r2SCAN+D3(BJ) gives gray As (R-3m) (+2.4% biaxial strain in the (0001) plane) a lattice parameter a of 3.849 Å, a c of 10.20 Å, a density of 5.703 g/cm³, an average nearest-neighbour interatomic distance of 2.546 Å, a minimum first-shell distance around As of 2.546 Å and a distance from arsenic to the furthest atom in its first coordination sphere of 2.546 Å. As measured, unstrained As (R-3m) has a = 3.76, c = 10.555 Å (powder, 298 K). As measured, unstrained As (grey metallic (rhombohedral), R-3m) has a density of 5.72 g/cm³.

DFT-r2SCAN predicts that Al2Ga2N3P (Cm) (-1% axial strain in the [001] direction) has a lattice parameter a of 12.28 Å, a b-axis length of 3.328 Å, a c of 5.680 Å, a density of 4.282 g/cm³, an average nearest-neighbour interatomic distance of 1.977 Å and a minimum first-shell distance around N of 1.920 Å.

DFT-r2SCAN gives SnTa8 (I4/mmm) a lattice parameter a of 9.851 Å, a c of 3.419 Å, a density of 15.68 g/cm³ and an average nearest-neighbour interatomic distance of 2.842 Å.

DFT-PBEsol gives ordered HfIrCoGa0.5Al0.5 (P-4m2) (-2.4% (001) biaxial strain) a lattice parameter a of 4.235 Å, a c of 6.456 Å, a density of 13.71 g/cm³, an average nearest-neighbour interatomic distance of 2.657 Å, a minimum first-shell distance around Ir of 2.651 Å and a distance from iridium to the furthest atom in its first coordination sphere of 2.674 Å.

r2SCAN+D3(BJ) gives ordered In0.125Ga0.875Se0.875S0.125 (P3m1) (+3% (0001) biaxial strain) a lattice parameter a of 3.875 Å, a c of 31.65 Å, a density of 4.791 g/cm³, an average nearest-neighbour interatomic distance of 2.481 Å, a minimum first-shell distance around In of 2.609 Å and a distance from indium to the furthest atom in its first coordination sphere of 2.612 Å.

DFT-r2SCAN predicts that Cu8Ge (I4/mmm) (+1% (001) biaxial strain) has a lattice parameter a of 7.691 Å, a c of 3.632 Å, a density of 8.980 g/cm³, an average nearest-neighbour interatomic distance of 2.540 Å, a minimum first-shell distance around Ge of 2.578 Å and a distance from germanium to the furthest atom in its first coordination sphere of 2.582 Å.

DFT-r2SCAN gives InZnAsTe (R3m) a lattice parameter a of 4.322 Å, a c of 21.22 Å, a density of 5.555 g/cm³ and an average nearest-neighbour interatomic distance of 2.541 Å.

DFT-r2SCAN predicts that Al2CuNiRu2 (P4mm) (pressurized to 10 GPa) has a lattice parameter a of 2.913 Å, a c of 17.03 Å, a density of 8.693 g/cm³, an average nearest-neighbour interatomic distance of 2.488 Å, a minimum first-shell distance around Ni of 2.426 Å and a distance from nickel to the furthest atom in its first coordination sphere of 2.913 Å.